Calculated properties

| Formula | Space group | Case | Theory | Remark | Result | measured |
|---|---|---|---|---|---|---|
| cubic ZrO2 | Fm-3m | - | HSE06@PBE | - | calculated band gap 5.47 eV | band gap 5.8 eV (cubic fluorite, indirect) |
| ThCrSe3 | Cmcm | - | r²SCAN | doubtful: it includes the strain energy of another functional's geometry | formation energy -1.44 eV/atom | - |
| Ni2AgCuIn2 | Amm2, orthorhombic | - | LDA | - | density of states within about 0.2 eV of the Fermi level 0.464 states/eV per atom | - |
| alpha-mercuric sulfide | - | ε_biax = -1.5% in the (10-10) plane | PET-MAD-S 1.6+D3(BJ) (machine-learned potential) | - | energy relative to the unstrained cell 1.524 meV/atom; mean in-plane stress, positive in tension -0.778 GPa | - |
| Pb2TiCrO6 | P4/mmm, tetragonal | - | TPSS | - | density of states within about 0.2 eV of the Fermi level 0.309 states/eV per atom; spin polarisation near the Fermi level 99.99 %; largest spin moment on one atom 1.965 μB | - |
| ordered Sn0.25Ge0.75 | P-3m1, trigonal | ε_biax = +0.8% in the (0001) plane | LDA | without LO-TO splitting | highest zone-center phonon frequency 276 cm-1 | - |
| Pb3Sn | C2/m | - | PBEsol | - | mean distance from the Pb site to its 12 nearest neighbours 3.470 Å | - |
| Ba2ZrTiO6 | Amm2 | +1% biaxial strain in the (100) plane | rigid-ion Morse (force field) | doubtful | energy relative to the unstrained cell 2.762 meV/atom; mean in-plane stress, positive in tension 3.125 GPa | - |
| ordered Mg0.75Zn0.25O | C2/m, monoclinic | biaxially strained by +1.5% in the (001) plane, cell otherwise fixed | PBE | without LO-TO splitting | highest zone-center phonon frequency 520 cm-1 | - |
| KInSe2 | I-42d | - | PBEsol | - | formation energy -0.85 eV/atom | - |
| TiCoNiSi6 | P3m1, trigonal | -2% axial strain in the [1-100] direction | PBE | - | calculated band gap 0.00 eV | - |
| CoNiCu | P3m1, trigonal | ε_biax = -0.75% in the (10-10) plane | EAM (force field) | - | volume 11.2 Å³/atom | - |
| barium manganese arsenide | I4/mmm, tetragonal | external pressure of 20 GPa | r²SCAN | - | density of states within about 0.2 eV of the Fermi level 0.491 states/eV per atom; spin polarisation near the Fermi level -8.59 %; largest spin moment on one atom 2.161 μB | BaMn2As2 (ThCr2Si2 type, I4/mmm) at ambient pressure: ordered moment 3.9 μB (for Mn) |
| ordered Sc0.75In0.25N | Cmmm, orthorhombic | - | PET-OMat-S (machine-learned potential) | - | volume 11.9 Å³/atom | - |
| cadmium(II) fluoride | - | isolated sheet, uniaxial strain of +1.6% parallel to the shortest primitive vector | PBE | - | electron affinity 4.92 eV | - |
| FeCoNi2Si8 | P4mm, tetragonal | - | PET-OMat-S (machine-learned potential) | - | bulk modulus 145 GPa | - |
| Sr3O2Se | P-3m1, trigonal | - | r²SCAN | - | volume 21.2 Å³/atom | - |
| CsRbHfF6 | P3m1, trigonal | +2% axial strain in the [11-20] direction | PBE | - | calculated smallest direct gap 7.046 eV | - |
| Sn2GeTe3 | P-3m1, trigonal | ε_biax = +1% in the (0001) plane | MACE-MPA-0 (machine-learned potential) | - | energy relative to the unstrained cell 1.001 meV/atom; mean in-plane stress, positive in tension 0.518 GPa | - |
| khatyrkite (Al2Cu) | - | external pressure of 9 GPa | PBEsol | - | lattice constant a 5.858 Å; lattice constant c 4.716 Å; density 4.823 g/cm³; mean distance to the nearest neighbour 2.453 Å; shortest distance from Cu to its first shell of neighbours 2.358 Å; longest distance from Cu to its first shell of neighbours 2.501 Å | Al2Cu (θ, I4/mcm) at ambient pressure: a = 6.07, c = 4.87 Å, density 4.36 g/cm³ |
| Sr6Cr5PtO18 | P3m1, trigonal | - | r²SCAN | - | largest spin moment on one atom 2.650 μB | - |
| ordered W0.5Mo0.5O3 | Fm-3m, cubic | ε_biax = +1.2% in the (001) plane | HSE06@PBE | doubtful: the smearing may have much effect on the result | calculated smallest direct gap 1.532 eV | - |
| AuCu3-type YSn3 | - | -2.4% axial strain in the [111] direction | CHGNet 0.3.0 (machine-learned potential) | - | energy relative to the unstrained cell -0.789 meV/atom; uniaxial stress, positive in tension 0.356 GPa | - |
| YGa2N3 | P-3m1, trigonal | - | HSE06 | - | calculated band gap 2.26 eV | - |
| Sr2Y2CP2 | P-6m2, hexagonal | -1.5% axial strain in the [1-100] direction | PBEsol | - | lattice constant a 4.096 Å; lattice constant c 12.43 Å; density 3.880 g/cm³; mean distance to the nearest neighbour 2.714 Å; shortest distance from Y to its first shell of neighbours 2.372 Å; longest distance from Y to its first shell of neighbours 2.903 Å | - |
| CrVHfN3 | I4mm | - | MACE-MPA-0 (machine-learned potential) | without LO-TO splitting | highest zone-center phonon frequency 530 cm-1 | - |
| AgPO2 | P4mm | at 1.5 GPa | PET-OMAD-S (machine-learned potential) | - | volume 11.9 Å³/atom | - |
| Mg2AuIn | Pmm2, orthorhombic | - | PET-OMat-S (machine-learned potential) | - | shear modulus (Hill average) 13.87 GPa; Young's modulus (Hill average) 38.31 GPa; Poisson's ratio (Hill average) 0.381; longitudinal speed of sound in a polycrystal 3.185 km/s; transverse speed of sound in a polycrystal 1.395 km/s; elastic Debye temperature 170.0 K | - |
| CdZnGa4O8 | C2/m, monoclinic | ε_biax = -0.5% in the (001) plane | PBE+D3(BJ) | doubtful | hole mass (harmonic mean over directions) 1.632 m_e | - |
| InSn | Cmme, orthorhombic | external pressure of 1.5 GPa | r²SCAN | - | density of states within about 0.2 eV of the Fermi level 0.439 states/eV per atom; mean Fermi velocity 11.17 10⁵ m/s | - |
| ordered Cd0.5Zn0.5S | P3m1, trigonal | ε_biax = +3% in the (11-20) plane | PBEsol+D3 | - | mean electron effective mass 0.13 m_e | - |
| carbon | Fd-3m, cubic | ε_biax = +2.4% in the (001) plane | PBEsol | - | calculated band gap 3.20 eV | unstrained C (diamond, Fd-3m): band gap 5.33 eV (298 K) |